MnTaZr in #74
functional: DFT (PBE)
mass per unit volume: 10.43 g/cm^3
mean nearest-neighbour (NN) spacing: 2.719 Å
lattice parameter along the a axis: 5.240 Å
cell parameter along the b axis: 5.560 Å
unit-cell parameter c: 7.148 Å
average nearest-neighbor distance at the 12-coordinate Ta site: 2.874 Å

PbCaTi2O6 in I-42m
functional: DFT (LDA)
mass per unit volume: 6.460 g/cm^3
mean nearest-neighbour (NN) spacing: 2.050 Å
lattice parameter along the a axis: 5.379 Å
unit-cell parameter c: 7.802 Å
average nearest-neighbor distance at the 12-coordinate Pb site: 2.726 Å

Al₃GaN₄ in #215, -2% biaxial strain parallel to (001)
functional: DFT (PBE)
mass per unit volume: 4.010 g/cm^3
mean nearest-neighbour (NN) spacing: 1.902 Å
distance from nitrogen to the closest atom in its first coordination shell: 1.894 Å
longest N–neighbour distance in the first coordination sphere: 1.955 Å
out-of-plane strain normal to (001): 2.014 %

YB6 in Pm-3m
functional: DFT (PBEsol)
mass per unit volume: 3.767 g/cm^3
mean nearest-neighbour (NN) spacing: 1.817 Å
lattice parameter along the a axis: 4.077 Å
average nearest-neighbor distance at the 24-coordinate Y site: 2.995 Å
experiment: density = 3.72 g/cm³ (288 K), a = 4.1 Å (CaB6 type, polycrystal, Y-rich phase boundary)

In3BN4 in Pm
functional: DFT (PBEsol)
mass per unit volume: 6.712 g/cm^3
mean nearest-neighbour (NN) spacing: 1.871 Å
lattice parameter along the a axis: 5.313 Å
cell parameter along the b axis: 3.333 Å
unit-cell parameter c: 11.49 Å
cell angle beta (conventional cell): 91.12 degrees

TiHfS2Se2 in P3m1
functional: PBE+D3(BJ)
mass per unit volume: 5.860 g/cm^3
mean nearest-neighbour (NN) spacing: 2.521 Å
lattice parameter along the a axis: 3.552 Å
unit-cell parameter c: 11.63 Å
average nearest-neighbor distance at the 6-coordinate Hf site: 2.584 Å

B₆Mn₂Ta in #191
functional: DFT (PBEsol)
mass per unit volume: 8.298 g/cm^3
mean nearest-neighbour (NN) spacing: 1.925 Å
lattice parameter along the a axis: 3.016 Å
unit-cell parameter c: 9.038 Å
average nearest-neighbor distance at the 12-coordinate Mn site: 2.250 Å

MgMn3S4 in P-4m2
functional: DFT (PBEsol)
mass per unit volume: 3.272 g/cm^3
mean nearest-neighbour (NN) spacing: 2.344 Å
lattice parameter along the a axis: 3.839 Å
unit-cell parameter c: 10.93 Å
average nearest-neighbor distance at the 4-coordinate S site: 2.357 Å

SnGeTe4 in P-3m1
functional: r2SCAN+rVV10
mass per unit volume: 6.697 g/cm^3
mean nearest-neighbour (NN) spacing: 2.964 Å
lattice parameter along the a axis: 4.214 Å
unit-cell parameter c: 11.32 Å
average nearest-neighbor distance at the 3-coordinate Te site: 2.964 Å

Cl₆CsGe₂K in #123
functional: DFT (PBEsol)
mass per unit volume: 3.158 g/cm^3
mean nearest-neighbour (NN) spacing: 2.797 Å
lattice parameter along the a axis: 5.176 Å
unit-cell parameter c: 10.40 Å
average nearest-neighbor distance at the 12-coordinate K site: 3.629 Å

Bi₃Pb in #8
functional: DFT (PBE)
mass per unit volume: 9.691 g/cm^3
mean nearest-neighbour (NN) spacing: 3.124 Å
lattice parameter along the a axis: 8.237 Å
cell parameter along the b axis: 4.448 Å
unit-cell parameter c: 8.074 Å
cell angle beta (conventional cell): 104.9 degrees

simple cubic Bi
functional: DFT (PBE)
mass per unit volume: 9.901 g/cm^3
mean nearest-neighbour (NN) spacing: 3.273 Å
lattice parameter along the a axis: 3.273 Å
average nearest-neighbor distance at the 6-coordinate Bi site: 3.273 Å
experiment: Bi (native bismuth, R-3m): density = 9.8 g/cm³

CrN₂Ta in #123
functional: DFT (PBE)
mass per unit volume: 10.84 g/cm^3
mean nearest-neighbour (NN) spacing: 2.131 Å
lattice parameter along the a axis: 3.063 Å
unit-cell parameter c: 4.261 Å
average nearest-neighbor distance at the 6-coordinate Cr site: 2.154 Å

Ge₂In₂STe₄ in #160
functional: rev-vdW-DF2
mass per unit volume: 6.031 g/cm^3
mean nearest-neighbour (NN) spacing: 2.837 Å
lattice parameter along the a axis: 4.165 Å
unit-cell parameter c: 50.43 Å
average nearest-neighbor distance at the 6-coordinate In site: 3.010 Å

YH3 in Fm-3m, +1.2% biaxial strain in the (001) plane
functional: DFT (PBEsol)
mass per unit volume: 4.591 g/cm^3
mean nearest-neighbour (NN) spacing: 2.211 Å
distance from hydrogen to the closest atom in its first coordination shell: 2.211 Å
longest H–neighbour distance in the first coordination sphere: 2.211 Å
out-of-plane strain normal to (001): -2.150 %
experiment: unstrained YH3 (hexagonal close-packed): density = 3.946 g/cm³ (X-ray density)

C₂MoV in #123
functional: DFT (PBE)
mass per unit volume: 7.262 g/cm^3
mean nearest-neighbour (NN) spacing: 2.134 Å
lattice parameter along the a axis: 3.026 Å
unit-cell parameter c: 4.269 Å
average nearest-neighbor distance at the 6-coordinate V site: 2.138 Å

MoTa in #166
functional: DFT (r2SCAN)
mass per unit volume: 13.75 g/cm^3
mean nearest-neighbour (NN) spacing: 2.758 Å
lattice parameter along the a axis: 9.165 Å
unit-cell parameter c: 5.516 Å

CuSe in P42/mmc
functional: DFT (PBEsol)
mass per unit volume: 5.764 g/cm^3
mean nearest-neighbour (NN) spacing: 2.392 Å
lattice parameter along the a axis: 3.630 Å
unit-cell parameter c: 6.230 Å
average nearest-neighbor distance at the 4-coordinate Se site: 2.392 Å
experiment: CuSe (P63/mmc): density = 5.99 g/cm³ (298 K)

CdN₂RbY in #6
functional: DFT (PBEsol)
mass per unit volume: 4.384 g/cm^3
mean nearest-neighbour (NN) spacing: 2.341 Å

B2 TiRu in Pm-3m
functional: DFT (PBE)
mass per unit volume: 8.471 g/cm^3
mean nearest-neighbour (NN) spacing: 2.667 Å
lattice parameter along the a axis: 3.079 Å
average nearest-neighbor distance at the 8-coordinate Ti site: 2.667 Å
experiment: a = 3.067 Å (B2)

V10Pb3Si3 in P-62m
functional: DFT (r2SCAN)
mass per unit volume: 8.123 g/cm^3
mean nearest-neighbour (NN) spacing: 2.459 Å
lattice parameter along the a axis: 7.476 Å
unit-cell parameter c: 5.132 Å
average nearest-neighbor distance at the 11-coordinate Pb site: 2.786 Å

BeCd₂MgSe₄ in #25
functional: DFT (PBEsol)
mass per unit volume: 4.867 g/cm^3
mean nearest-neighbour (NN) spacing: 2.417 Å
lattice parameter along the a axis: 4.066 Å
cell parameter along the b axis: 8.247 Å
unit-cell parameter c: 5.841 Å
average nearest-neighbor distance at the 4-coordinate Mg site: 2.567 Å

SeZn in #186
functional: DFT (PBE)
mass per unit volume: 5.087 g/cm^3
mean nearest-neighbour (NN) spacing: 2.482 Å
lattice parameter along the a axis: 4.053 Å
unit-cell parameter c: 33.11 Å
average nearest-neighbor distance at the 4-coordinate Se site: 2.483 Å
experiment: SeZn (stilleite, cubic, F-43m): density = 5.263 g/cm³ (298 K, X-ray cell volume)

Mo₂NbSi₆ in #21
functional: DFT (PBE)
mass per unit volume: 5.998 g/cm^3
mean nearest-neighbour (NN) spacing: 2.559 Å
lattice parameter along the a axis: 4.712 Å
cell parameter along the b axis: 8.105 Å
unit-cell parameter c: 6.572 Å
average nearest-neighbor distance at the 10-coordinate Mo site: 2.659 Å

CsSbSe₂ in #13
functional: DFT (PBE)
mass per unit volume: 4.055 g/cm^3
mean nearest-neighbour (NN) spacing: 2.841 Å
lattice parameter along the a axis: 7.271 Å
cell parameter along the b axis: 7.278 Å
unit-cell parameter c: 13.56 Å
cell angle beta (conventional cell): 109.6 degrees
experiment: CsSbSe2 (P21/c): density = 4.92 g/cm³ (direct density measurement)

Al₂InN₄Sc in #39
functional: DFT (PBE)
mass per unit volume: 4.381 g/cm^3
mean nearest-neighbour (NN) spacing: 1.967 Å
lattice parameter along the a axis: 6.715 Å
cell parameter along the b axis: 6.628 Å
unit-cell parameter c: 9.188 Å

rutile SnO2 in P42/mnm, started as Imma
functional: DFT (PBE)
mass per unit volume: 6.633 g/cm^3
mean nearest-neighbour (NN) spacing: 2.089 Å
lattice parameter along the a axis: 4.827 Å
unit-cell parameter c: 3.238 Å
minimum Sn–neighbor distance d_min: 2.089 Å
experiment: density = 6.95 g/cm³ (cassiterite, single crystal), a = 4.737, c = 3.185 Å (tetragonal)

CHfNZr in #160
functional: DFT (PBE)
mass per unit volume: 9.923 g/cm^3
mean nearest-neighbour (NN) spacing: 2.300 Å
lattice parameter along the a axis: 3.269 Å
unit-cell parameter c: 16.04 Å
average nearest-neighbor distance at the 6-coordinate Hf site: 2.297 Å

lonsdaleite Ge
functional: DFT (PBEsol)
mass per unit volume: 5.285 g/cm^3
mean nearest-neighbour (NN) spacing: 2.453 Å
lattice parameter along the a axis: 4.000 Å
unit-cell parameter c: 6.588 Å
minimum Ge–neighbor distance d_min: 2.453 Å
experiment: Ge (P63/mmc): a = 3.986, c = 6.577 Å (nanostructure, synchrotron X-ray diffraction); Ge (diamond structure, Fd-3m): density = 5.4 g/cm³

Cu₂Hg in #164
functional: DFT (PBE)
mass per unit volume: 11.38 g/cm^3
mean nearest-neighbour (NN) spacing: 2.610 Å
lattice parameter along the a axis: 2.948 Å
unit-cell parameter c: 6.356 Å
average nearest-neighbor distance at the 12-coordinate Hg site: 2.890 Å

AlCuP₂Sb₂ in #5
functional: DFT (PBEsol)
mass per unit volume: 5.266 g/cm^3
mean nearest-neighbour (NN) spacing: 2.395 Å
lattice parameter along the a axis: 10.69 Å
cell parameter along the b axis: 4.307 Å
unit-cell parameter c: 6.996 Å
cell angle beta (conventional cell): 129.2 degrees

BiLi₂O₆P in #146
functional: DFT (PBEsol)
mass per unit volume: 5.669 g/cm^3
mean nearest-neighbour (NN) spacing: 1.832 Å
lattice parameter along the a axis: 5.067 Å
unit-cell parameter c: 13.82 Å
average nearest-neighbor distance at the 6-coordinate P site: 1.738 Å